Computed values

Within HSE06, bismuth tantalate [I41/a, tetragonal] is found to have a volume of 13.4 Å³/atom. In experiments on BiTaO4 (Pnna), the volume is 13.72 Å³/atom (diffraction). Within PET-OMAD-S (machine-learned potential), HfZrGa2 [Amm2, orthorhombic] is found to have a volume of 18.5 Å³/atom. Within GLLB-SC, SrSc2Te4 [P2/m, monoclinic] is found to have a hole mass (harmonic mean over directions) of 0.312 m_e. Within HSE06, K2Li2PbO4 [C2/m, monoclinic] is found to have a formation energy of -1.43 eV/atom.